BaPt2Si (No. 194); GGA-PBEsol (remark: without LO-TO splitting); highest zone-center phonon frequency 304 cm⁻¹
Mg3Se5TeZn3 (No. 12); PET-MAD-S 1.6 (machine-learned potential) (remark: without LO-TO splitting); highest zone-center phonon frequency 233 cm⁻¹
Co6NbSi4 (No. 187); PET-OMat-S (machine-learned potential) (remark: without LO-TO splitting); highest zone-center phonon frequency 451 cm⁻¹
BaCd2P2 (P-3m1), +3% biaxial strain in the (11-20) plane; GGA-PBEsol (remark: without LO-TO splitting); highest zone-center phonon frequency 245 cm⁻¹ [expt.: unstrained BaCd2P2 (P-3m1): highest zone-centre phonon = 262 cm⁻¹ (powder, Raman)]